Calculated properties

1. SrPd3In2 (#191), (10-10)-oriented surface: r²SCAN surface energy σ 1.06 J/m2
2. FeCo3Ni3 (#160): r²SCAN formation energy per atom 0.01 eV per atom
3. tin telluride (#160): r²SCAN shear modulus 20 GPa, E 50 GPa [measured: SnTe (Fm-3m): shear modulus 20.8 GPa (isotropic average of measured elastic constants), Young's modulus 51.2 GPa (ultrasonic pulse echo)]
4. Hf6CN2 (#162), (2-1-11)-oriented surface: PBEsol vacuum work function 4.02 eV